Calculations on C14 zirconium dialuminide (space group P6₃/mmc) with revTPSS yield a lattice constant a of 5.264 Å and a lattice constant c of 8.710 Å. Measurements on ZrAl2 (P63/mmc) find a = 5.282, c = 8.748 Å (Zn2Mg type). Calculations on α-lithium iron phosphate with GGA-PBE yield a lattice constant a of 10.406 Å, a lattice constant b of 6.043 Å and a lattice constant c of 4.731 Å. In the lab, LiFePO4 (Pnma) shows a = 10.322, b = 6.003, c = 4.686 Å (olivine, Pnma setting, powder XRD refinement, on the paper's own axes). Calculations on CeIr2 (space group Fd-3m) with revPBE+D3 yield a lattice constant a of 7.518 Å. As measured, CeIr2 (Fd-3m) has a = 7.571 Å (C15 Cu2Mg type). With RPBE, we obtain for monoclinic disodium octaborate (Na₂B₈O₁₃) (space group P2₁/c) (remark: it relaxed far from the starting structure) a lattice constant a of 8.837 Å, a lattice constant b of 18.352 Å, a lattice constant c of 6.771 Å and a cell angle β of 93.03 degrees. Calculations on rock-salt SrTe (space group Fm-3m) with GGA-PBE yield a lattice constant a of 6.721 Å. Experimentally, it has a = 6.659 Å (powder, X-ray diffraction). With AM05, we obtain for L12 LaPd3 (space group Pm-3m) a lattice constant a of 4.147 Å. Experimentally, it has a = 4.233 Å (ordered Cu3Au type). With rev-vdW-DF2, we obtain for chalcopyrite cadmium tin arsenide a lattice constant a of 6.168 Å and a lattice constant c of 12.100 Å. In experiments on it, a = 6.092 Å (chalcopyrite, X-ray diffraction). With RPBE, we obtain for cubic strontium aluminum niobate (Sr₂AlNbO₆) (space group Fm3̄m) a lattice constant a of 7.918 Å. When it is measured, a = 7.786 Å (experimental cell edge). With rev-vdW-DF2, we obtain for LaCu2 (space group P6/mmm) a lattice constant a of 4.315 Å and a lattice constant c of 3.812 Å. Experiment gives LaCu2 (P6/mmm) a = 4.345, c = 3.819 Å (diffraction). With BLYP, we obtain for type-I clathrate Ba₄Cu₃Ge₂₀ a lattice constant a of 11.068 Å. Experiment gives Ba4Cu3Ge20 (Pm-3n) a = 10.676 Å (diffraction). With GGA-PBE, we obtain for pyrope (Mg₃Al₂Si₃O₁₂) a lattice constant a of 11.571 Å. In experiments on it, a = 11.459 Å (garnet, 298 K, X-ray diffraction). Calculations on C15 ScAl₂ with BEEF-vdW yield a lattice constant a of 7.566 Å. In experiments on it, a = 7.58 Å (Cu2Mg type).